Calculated properties

PbAu₂BaTe₄ [I222] by HSE (remark: without LO-TO splitting) => highest-frequency Γ mode without LO–TO splitting 183 cm-1
InTi₂C MAX phase, -2.25% [0001] uniaxial strain, lateral dimensions fixed by r²SCAN (remark: without LO-TO splitting) => highest-frequency Γ mode without LO–TO splitting 640 cm-1
In2Sc3N5 [C2/m] by GGA-PBEsol (remark: without LO-TO splitting) => highest-frequency Γ mode without LO–TO splitting 583 cm-1
CuNi₂Co [R3̄m] by r²SCAN (remark: without LO-TO splitting) => highest-frequency Γ mode without LO–TO splitting 293 cm-1
BaCuSnSb [Cmcm] by MACE-MPA-0 (machine-learned potential) (remark: without LO-TO splitting) => highest-frequency Γ mode without LO–TO splitting 153 cm-1
SnIn₂MgO₆ [R3] by GGA-PBEsol (remark: without LO-TO splitting) => highest-frequency Γ mode without LO–TO splitting 611 cm-1
ordered CdSe₀.₆Te₀.₄ [R3m], ε_[0001] = -0.75%, uniaxial by MACE-MPA-0 (machine-learned potential) (remark: without LO-TO splitting) => highest-frequency Γ mode without LO–TO splitting 180 cm-1
Ga5As3Sb2 [Imm2] by r²SCAN (remark: without LO-TO splitting) => highest-frequency Γ mode without LO–TO splitting 260 cm-1
ZrSi₂C₃ [I4̄m2] by GGA-PBEsol (remark: without LO-TO splitting) => highest-frequency Γ mode without LO–TO splitting 800 cm-1
tin(IV) hydride [C2/c] by DFT-LDA (remark: without LO-TO splitting) => highest-frequency Γ mode without LO–TO splitting 1881 cm-1
Rb2TiCl4Br2 [I4/mmm], +2.4% biaxial strain in the (001) plane, other dimensions held by r²SCAN (remark: without LO-TO splitting) => highest-frequency Γ mode without LO–TO splitting 327 cm-1
Zn₃Ba₃SbAs₂H₃ [R3] by GGA-PBEsol (remark: without LO-TO splitting) => highest-frequency Γ mode without LO–TO splitting 1184 cm-1
Al₄N₃P [P4̄3m] by GGA-PBEsol (remark: without LO-TO splitting) => highest-frequency Γ mode without LO–TO splitting 566 cm-1
TaPd2 [Cmcm], -0.8% biaxial strain in the (001) plane by MACE-MPA-0 (machine-learned potential) (remark: without LO-TO splitting) => highest-frequency Γ mode without LO–TO splitting 216 cm-1
CsCl-type ruthenium monosilicide, ε_[111] = -3.6%, uniaxial by GGA-PBEsol (remark: without LO-TO splitting) => highest-frequency Γ mode without LO–TO splitting 334 cm-1
Cu₃Hf₂Sc [P4/mmm] by PET-OMAD-S (machine-learned potential) (remark: without LO-TO splitting) => highest-frequency Γ mode without LO–TO splitting 209 cm-1
BiGaO₄ [Cmmm], [100], [001] shear strain component = +6.75% by BEEF-vdW (remark: without LO-TO splitting) => highest-frequency Γ mode without LO–TO splitting 644 cm-1
ordered Si₀.₅Ge₀.₅ [Cm], external pressure of 3 GPa by r²SCAN (remark: without LO-TO splitting) => highest-frequency Γ mode without LO–TO splitting 502 cm-1; vs experimental value: Si0.5Ge0.5 (diamond-type random alloy, Fd-3m): highest zone-centre phonon = 490 cm⁻¹ (film, 300 K, Raman scattering)
Fe₃VZr₂ [R3̄m], external pressure of 4 GPa by MACE-MPA-0 (machine-learned potential) (remark: without LO-TO splitting) => highest-frequency Γ mode without LO–TO splitting 300 cm-1
Fe₂SrF₆ [P3̄1m] by PET-OMat-S (machine-learned potential) (remark: doubtful: it relaxed to a cell whose proportions differ from the given one's by over 8%; without LO-TO splitting) => highest-frequency Γ mode without LO–TO splitting 408 cm-1
Ga3N2As [P3m1] by r²SCAN (remark: without LO-TO splitting) => highest-frequency Γ mode without LO–TO splitting 650 cm-1
ordered Cs₀.₅Na₀.₅InBr₂ [P2/m] by MACE-MPA-0 (machine-learned potential) (remark: without LO-TO splitting) => highest-frequency Γ mode without LO–TO splitting 124 cm-1
ordered TlGaS₁.₅Te₀.₅ [P3m1], external pressure of 2 GPa by rVV10 (remark: without LO-TO splitting) => highest-frequency Γ mode without LO–TO splitting 265 cm-1
Ga₂Co₂Sr [I4/mmm] by SevenNet-0 (machine-learned potential) (remark: without LO-TO splitting) => highest-frequency Γ mode without LO–TO splitting 268 cm-1
Mg2Si [Fm-3m], +3% biaxial strain in the (110) plane, other dimensions held by GGA-PBEsol (remark: without LO-TO splitting) => highest-frequency Γ mode without LO–TO splitting 266 cm-1; vs experimental value: unstrained Mg2Si (Fm-3m): highest zone-centre phonon = 267 cm⁻¹ (at 300 K)
WMo2Cr [F-43m] by MACE-MPA-0 (machine-learned potential) (remark: without LO-TO splitting) => highest-frequency Γ mode without LO–TO splitting 244 cm-1
AlCuAg₂ [P4mm] by GGA-PBEsol (remark: without LO-TO splitting) => highest-frequency Γ mode without LO–TO splitting 266 cm-1
AgAuF₆ [R3̄] by r²SCAN (remark: without LO-TO splitting) => highest-frequency Γ mode without LO–TO splitting 582 cm-1
Mo4S3SeTe4 [P3m1], +1.6% biaxial strain in the (0001) plane, other dimensions held by r2SCAN+rVV10 (remark: without LO-TO splitting) => highest-frequency Γ mode without LO–TO splitting 421 cm-1
NiSiP₂ [P4̄m2] by DFT-LDA (remark: without LO-TO splitting) => highest-frequency Γ mode without LO–TO splitting 537 cm-1
Pb₃MgS₄ [P3m1] by GGA-PBEsol (remark: without LO-TO splitting) => highest-frequency Γ mode without LO–TO splitting 329 cm-1
SnCu₃ [P6₃/mmc], biaxial ε_∥ = -2%, (0001) plane by PET-OMAD-S (machine-learned potential) (remark: without LO-TO splitting) => highest-frequency Γ mode without LO–TO splitting 214 cm-1